SnCa2O4 (space group Pbam, No. 55), B dopant on a Sn site, 1 in 4
functional: DFT-PBEsol
net spin magnetization integrated over the cell: 1 Bohr magnetons
largest single-site spin moment (m_max): 0.451 Bohr magnetons

Ag4Si (space group P-421c), (001) surface, 8.6 Å film
functional: v2-sregTM
density of states within about 0.2 eV of the Fermi energy: 0.348 states/eV per atom

In6NiRh5 (space group P2/m, No. 10), neutral vacant Rh site (site 2 of 3), 24-atom cell, from the pure elements
functional: DFT-r2SCAN
energy of formation: 0.84 eV

Al4Mn3 (space group I4/mmm, No. 139)
functional: DFT-HSE06
density of states within about 0.4 eV of the Fermi energy: 0.282 states/eV per atom
spin polarisation in the vicinity of the Fermi level: -19.43 %
largest single-site spin moment (m_max): 3.502 Bohr magnetons

ZrTe3 (space group P21/m, No. 11), atomically thin sheet, 1 layer
functional: SCAN+rVV10
remark: doubtful: it includes the strain energy of another functional's geometry
ΔHf: -0.73 eV/atom

(010) Sn4Pd2La3 surface (space group C2/m, No. 12), 4.7 Å film
functional: SOGGA
theoretical VBM–CBM gap: 0.00 eV

(10-10) Al3Ga2IrSc3 surface (space group P-62m, No. 189), 11.5 Å film
functional: DFT-HSE06
density of states within about 0.2 eV of the Fermi energy: 0.347 states/eV per atom

Ba4Ga (space group I4/m), (001) surface, 12.5 Å film
functional: DFT-r2SCAN
density of states within about 0.2 eV of the Fermi energy: 1.192 states/eV per atom

MgHgTe2 (space group Pmn21)
functional: DFT (LDA)
remark: doubtful: it includes the strain energy of another functional's geometry
ΔHf: -0.48 eV/atom

Zn2Zr3Sc2 (space group R3m, No. 160)
functional: DFT-PBEsol
frequency of the lowest Γ-point optical mode (negative values denote imaginary frequencies): 76.08 cm^-1

TaAu (space group P4/mmm), (101) surface, 11.8 Å film
functional: DFT-HSE06
work function φ: 4.70 eV

MoNb2SnS8 (space group P3m1, No. 156)
functional: DFT-PBEsol
density of states within about 0.4 eV of the Fermi energy: 0.416 states/eV per atom
largest single-site spin moment (m_max): 0.000 Bohr magnetons

CuPr2BaO5 (space group P4/mbm, No. 127), F dopant on an O site (4-fold site), 1 in 20
functional: DFT-PBEsol
density of states within about 0.4 eV of the Fermi energy: 1.185 states/eV per atom
spin polarisation in the vicinity of the Fermi level: 93.39 %
net spin magnetization integrated over the cell: 13 Bohr magnetons
largest single-site spin moment (m_max): 1.656 Bohr magnetons

chalcopyrite InAgTe2, Lu dopant on an In site, 1 in 8
functional: r²SCAN+rVV10
substitution energy: -1.76 eV

(010) ordered PbS0.25Se0.75 surface (space group C2/m, No. 12), 4.3 Å film
functional: DFT-r2SCAN
average nearest-neighbor distance: 2.785 Å
extent of the slab's atomic coordinates along the surface normal: 2.222 Å
shortest nearest-neighbor distance: 2.713 Å

LaY4Au5 (space group P4/mmm), (110) surface, 10.0 Å film
functional: DFT-HSE06
remark: doubtful: it includes the strain energy of another functional's geometry
surface formation energy: 0.98 J/m2

MgCa2O3 (space group P-3m1, No. 164), As dopant on an O site (next to 3 Ca and 3 Mg), 1 in 12
functional: DFT-r2SCAN
net spin magnetization integrated over the cell: 1 Bohr magnetons
largest single-site spin moment (m_max): 0.379 Bohr magnetons

GaRh4Sc3 (space group R-3m, No. 166)
functional: DFT-HSE06
density of states within about 0.4 eV of the Fermi energy: 0.193 states/eV per atom

Sn3Pt2 (space group P63/mmc, No. 194)
functional: optB88-vdW
density of states within about 0.4 eV of the Fermi energy: 0.376 states/eV per atom

ordered Co3Si1.5Ge0.5 (space group Cm, No. 8)
functional: DFT-PBEsol
density of states within about 0.4 eV of the Fermi energy: 0.559 states/eV per atom
excess enthalpy over a mechanical mixture of P-3m1 Co3Si2 and P-3m1 Co3Ge2: 8.487 meV/atom

Ag3Al2GaS6 (space group P31m)
functional: CAM-B3LYP
atomic volume: 18.9 Å^3/atom

CuPd2Zr (space group Pmmn, No. 59), Hf dopant on a Zr site, 1 in 8
functional: r²SCAN+SOC
remark: doubtful: it includes the strain energy of another functional's geometry
substitution energy: -0.05 eV

WSnS4 (space group Pmmn), sheet, 4 layers
functional: rVV10
density of states within about 0.2 eV of the Fermi energy: 0.372 states/eV per atom

Sr2AgCu3Sb4 (space group P-4m2), neutral Sb vacancy (site 1 of 3), 30-atom cell
functional: DFT-r2SCAN
density of states within about 0.4 eV of the Fermi energy: 0.296 states/eV per atom

BaIrPtO6 (space group P312), neutral O vacancy, 27-atom cell, from the pure elements
functional: DFT-PBEsol
remark: doubtful
energy of formation: 2.32 eV

ordered Ge0.0625Si0.9375 (space group R3, No. 146), Sb dopant on a Si site (site 5 of 7), 1 in 30
functional: DFT-HSE06
remark: doubtful: it includes the strain energy of another functional's geometry
substitution energy: 0.72 eV

(10-10) NiPt5 surface (space group P-62m, No. 189), 16.3 Å film
functional: DFT-HSE06
remark: doubtful: the cells may be in different spin or electronic states, so their differences needn't come from the stated change
magnetization M: 0.57 μ_B/atom

Zn2Rh4HfMg (space group P4/mmm, No. 123), neutral Hf on the Rh site, 32-atom cell, from the pure elements
functional: DFT-r2SCAN
remark: doubtful: it includes the strain energy of another functional's geometry
energy of formation: 1.81 eV

ordered Hf0.6Zr0.4S1.2Te0.8 (space group P1, No. 1), neutral vacant Te site (site 3 of 4), 30-atom cell
functional: BEEF-vdW
density of states within about 0.4 eV of the Fermi energy: 0.407 states/eV per atom

ScGe2TaO8 (space group I-4, No. 82), Mo dopant on a Ta site, 1 in 4
functional: DFT-r2SCAN
net spin magnetization integrated over the cell: 1 Bohr magnetons
largest single-site spin moment (m_max): 0.685 Bohr magnetons

TmSb (space group Fm-3m, No. 225)
functional: DFT-PBEsol
atomic volume: 28.7 Å^3/atom
measured: volume = 29.65 Å³/atom (diffraction)

Sn5Ag (space group Fmmm, No. 69), neutral vacant Sn site (10-fold site), 24-atom cell
functional: DFT-HSE06
density of states within about 0.4 eV of the Fermi energy: 0.416 states/eV per atom